Simulation summary

At the LDA level, Sr2HfRuO6 (I4/m) (+2% biaxial strain in the (100) plane) shows a total magnetic moment per atom of 0.19 μ_B/atom.
According to PET-OMAD-S (machine-learned potential), Ag1 Au1 Hg1 Se4 Si1 (I-4) has an average volume per atom of 25.0 Å^3/atom.
According to GGA-PBEsol, Mo1 N2 Zr1 (P-3m1) ((11-20) in-plane biaxial strain of +1.5%) has a density of states within about 0.2 eV of the Fermi energy of 0.310 states/eV per atom, an energy relative to the unstrained structure of 9.518 meV per atom and an avg. in-plane stress (+ = tension) of 9.301 GPa.
At the LDA level, As1 Br1 Cr2 (P3m1) (at p = 4 GPa) shows a total magnetic moment per atom of 0.28 μ_B/atom.
According to PET-OMat-S (machine-learned potential), Hg1 Ni3 O4 (Pm-3n) has a bulk modulus B0 of 96 GPa.
At the r2SCAN+rVV10 level, iridium (Ir) shows an average volume per atom of 14.1 Å^3/atom. Measurements on it find a volume of 14.15 Å³/atom (diffraction).
According to GGA-PBEsol, O4 Sn1 Zn3 (P3m1) has a formation energy per atom of -1.35 eV atom⁻¹.
According to r2SCAN+rVV10, cobalt(II) iodide (CoI2) (P-3m1) has a total magnetic moment per atom of 0.91 μ_B/atom.
According to GGA-PBE, MgZn3S4 (P-43m) has a calculated lowest direct band-gap energy E_dir of 2.267 eV. Experimentally, Zn0.75Mg0.25S (alloy, P63mc) has a band gap of 3.95 eV (film, 300 K, optical transmission).
According to GGA-PBE, Bi1 Ca2 Nb1 O6 (Amm2) (remark: without LO-TO splitting) has a highest phonon wavenumber at q = 0 (without LO–TO splitting) of 823 cm⁻¹.
According to PET-OMAD-S (machine-learned potential), Bi1 Li6 P1 (P-6m2) ((0001) in-plane biaxial strain of +0.75%) has an average volume per atom of 17.7 Å^3/atom.
According to GGA-PBE, γ-copper(I) iodide (F-43m) has an average volume per atom of 28.1 Å^3/atom. In experiments on it, the volume is 27.74 Å³/atom (diffraction).
At the GGA-PBE level, Mn3Fe2RuAs3 (Amm2) (+0.8% uniaxial strain along [100]) shows an average volume per atom of 13.7 Å^3/atom.
At the GGA-PBE level, B2 O6 Pb1 Si1 (R-3) shows a lattice constant a of 4.744 Å, a lattice parameter c of 16.50 Å, a theoretical density of 5.468 g cm⁻³ and a ⟨dNN⟩ of 1.549 Å.
According to GGA-PBE, B2 Fe1 Pd1 (Amm2) ((001) in-plane biaxial strain of -1.2%) has a d_max from Fe to its first coordination shell of 2.199 Å and a strain component in the direction normal to (001) of 1.849 %.
At the r²SCAN level, Al7 As2 P3 Sb2 (R3m) ((0001) in-plane biaxial strain of -4.5%) shows a strain component in the direction normal to (0001) of 2.445 %.